Simulation summary

Formula	Symmetry	System	Method	Mean atomic volume [Å³/atom]	experiment
Lu3AuO6	P-1, #2	-	SevenNet-l3i5 (machine-learned potential)	13.0	-
InGa3NAs3	Pm	-	HSEsol	20.1	-
Y2RuNiZn	Imm2, #44	biaxially strained by -1% in the (001) plane	PBEsol	18.4	-
Sc4Ir2Pt	R-3m, #166	-	HISS	18.7	-
AgAlSe2 (silver aluminum diselenide)	P-4m2, #115	biaxially strained by +2.4% in the (001) plane	r2SCAN	25.0	unstrained AgAlSe2 (I-42d): volume = 23.83 Å³/atom (diffraction)
InGaBAlP4	Pm	-	BLYP	20.9	-
Ti3Os	Immm	-	PET-OMat-S (machine-learned potential)	15.9	-
Zn4SSeTe2	Cm	-3% uniaxial strain along [010]	N12	24.1	-
MgFeO2	P4/mmm, #123	-	PBEsol	9.5	-
ZrMoTe4	Pmmn, #59	-	SCAN+rVV10	27.5	-
Ag2CuVTe4	P-42m, #111	-	r2SCAN	30.3	-
beta-CuCNS	P63mc, #186	biaxially strained by +1% in the (10-10) plane	MACE-MPA-0 (machine-learned potential)	18.0	unstrained CuCNS (Pbca): volume = 16.53 Å³/atom (diffraction)
Ta2WTi	Fm-3m	-	rSCAN	17.0	-
ilmenite-type zinc metatitanate	R-3, #148	-	SOGGA	10.2	-
Ag2InSnSb2	Cm	-	HSE06	23.8	-
CoSn2 (cobalt distannide)	Fm-3m, #225	-	r²SCAN-L	19.6	CoSn2 (I4/mcm): volume = 18.42 Å³/atom (diffraction)
Nb2W2VC5	P3m1, #156	-	r2SCAN	10.6	-
Cd3Hg3Se2Te2S2	Cm	-	r²SCAN+rVV10	29.3	-
CdGeP2 (cadmium germanium diphosphide)	P-4m2, #115	-	PBEsol	22.2	CdGeP2 (I-42d): volume = 22.15 Å³/atom (diffraction)
CuNiGe3O8	Cm, #8	biaxially strained by -0.75% in the (100) plane	HSE06	10.2	-
TiTaMnNi	F-43m	-	rMS-RPBEl	13.7	-
MgAg2SnSe4	P-42m, #111	-	r2SCAN	27.4	-
Nb2WCN2	Pm, #6	-	r²SCAN+SOC	10.8	-
InAl2NAs2	Cm	-	LDA	18.8	-